First-principles data

Q: What does DFT-HSE06 give for V_Te (q = 0) (next to 3 Ba and 3 La) in Ba₄La₃YTe₈ in R3̄m (supercell of 32 atoms)?
A: The DOS within ~0.4 eV of EF is 0.452 states/eV per atom.

Task: estimate the DFT-PBEsol result for Ca₃CoIn₃Sn₂ in P6̄2m.
Answer: DOS within ~0.4 eV of EF 0.460 states/eV per atom

Q: What does DFT (LDA) give for Cd_Sb (5-fold site) in Sr₂Ir₄SnSb₃ in C222 (substitution level 1/9)?
A: The DOS within ~0.4 eV of EF is 0.548 states/eV per atom.

Q: What does DFT-PBEsol give for Pd₂Ag₂Zn in I4/mmm?
A: The DOS within ~0.4 eV of EF is 0.266 states/eV per atom, the GH is 48.59 GPa, the Young's modulus (Voigt–Reuss–Hill average) is 131.4 GPa, the Poisson's ratio (Voigt–Reuss–Hill average) is 0.352, the longitudinal sound velocity vl (polycrystalline) is 4.414 km s⁻¹ and the polycrystalline transverse sound velocity is 2.110 km s⁻¹.

Task: estimate the optB88-vdW result for L12 Fe₃Ga in Pm3̄m.
Answer: DOS within ~0.4 eV of EF 0.703 states/eV per atom, spin polarization near EF -21.34 % and maximum atom-resolved spin moment 2.323 μ_B
Experimentally, Fe3Ga (Fm-3m) has an ordered moment of 2.5 μB (for Fe).

Q: What does DFT-PBEsol give for Ge substituting for Sb (site 2 of 3) in Al2AsSb in Cm (1 in 8)?
A: The DOS within ~0.4 eV of EF is 0.323 states/eV per atom.

Task: estimate the r2SCAN+rVV10 result for SrPb₂SnO in P4/mmm.
Answer: DOS within ~0.4 eV of EF 0.236 states/eV per atom

Q: What does DFT-PBEsol give for UPtAl in P-62m?
A: The DOS within ~0.4 eV of EF is 1.831 states/eV per atom, the spin polarization near EF is 64.42 % and the maximum atom-resolved spin moment is 1.716 μ_B.
When it is measured, the ordered moment is 1.16 μB (for U, 2 K, polarized neutron diffraction).

Task: estimate the optB88-vdW result for Li_Pd (next to 3 Ca and 6 In) in CaPdIn in P31m (substitution level 1/9).
Answer: DOS within ~0.4 eV of EF 0.505 states/eV per atom

Q: What does DFT-HSE06 give for Nb₄NiPt in P4mm?
A: The DOS within ~0.4 eV of EF is 0.669 states/eV per atom and the mixing enthalpy with respect to P4/nmm Nb₂Pt and P4/nmm Nb₂Ni is -9.868 meV per atom.

Q: What does DFT-PBEsol give for neutral vanadium on the Co site (4-fold site) in Co₄NiVS₈ in R3m (supercell of 28 atoms)?
A: The DOS within ~0.4 eV of EF is 0.458 states/eV per atom, the spin polarization near EF is 10.15 %, the total spin moment per cell is 3.139 μ_B and the maximum atom-resolved spin moment is 1.448 μ_B.

Task: estimate the DFT-r2SCAN result for Au_Pt (next to 5 Al and 7 Pt) in Pt₅Al₃ in Pbam (substitution level 1/20).
Answer: DOS within ~0.4 eV of EF 0.296 states/eV per atom

Q: What does optB86b-vdW give for Y2Co3Ge in P63/mmc?
A: The DOS within ~0.4 eV of EF is 1.184 states/eV per atom.

Q: What does DFT-r2SCAN give for Ti₃Nb₃Ge₄ in C2?
A: The DOS within ~0.4 eV of EF is 0.405 states/eV per atom.

Task: estimate the DFT (LDA) result for Mo₇CrN₈ in P3m1.
Answer: DOS within ~0.4 eV of EF 0.423 states/eV per atom

Q: What does DFT-HSE06 give for Mg_Cu (site 2 of 3) in Co₂NiCu₃Al₆ in P1 (substitution level 1/9)?
A: The DOS within ~0.4 eV of EF is 0.188 states/eV per atom, the spin polarization near EF is -13.04 % and the maximum atom-resolved spin moment is 1.421 μ_B.

Task: estimate the SOGGA result for Pt5Cu6Zn in Immm (remark: doubtful: the average over energy may be far from the value at the Fermi level itself, and can even change the other way).
Answer: DOS within ~0.4 eV of EF 0.670 states/eV per atom

Q: What does r2SCAN+SOC give for Ti₄WCo₃ in P4/mmm?
A: The DOS within ~0.4 eV of EF is 0.968 states/eV per atom.

Q: What does GFN1-xTB (tight binding) give for Hᵢ (q = 0) in GeSiC in P1 (supercell of 48 atoms)?
A: The DOS within ~0.4 eV of EF is 0.095 states/eV per atom.

Task: estimate the AM05 result for P_O (site 2 of 4) in CaYO₄ in Cm (25% P doping).
Answer: DOS within ~0.4 eV of EF 0.322 states/eV per atom

Task: estimate the HSE12 result for Ge_Si (q = 0) in Sc₃Ni₄Ge₂Si₂ in Immm (supercell of 33 atoms).
Answer: DOS within ~0.4 eV of EF 0.252 states/eV per atom

Q: What does SG4 give for TiTa₂Ru₆Al₃ in P3̄m1?
A: The DOS within ~0.4 eV of EF is 0.495 states/eV per atom.

Q: What does r2SCAN+D3(BJ) give for Si substituting for Nb in NbB2 in P-3m1 (1 in 18)?
A: The DOS within ~0.4 eV of EF is 0.316 states/eV per atom.

Task: estimate the DFT (LDA) result for Sb_Ir in IrAl₃ in P6₃/mmc (25% Sb doping).
Answer: DOS within ~0.4 eV of EF 0.270 states/eV per atom